Calculated properties

orthorhombic germanium monoselenide; rev-vdW-DF2; volume: 23.5 Å³ per atom; vs observed: volume = 22.91 Å³/atom (diffraction)
L10 PtNi in P4/mmm; DFT (r2SCAN); bulk modulus B0: 234 GPa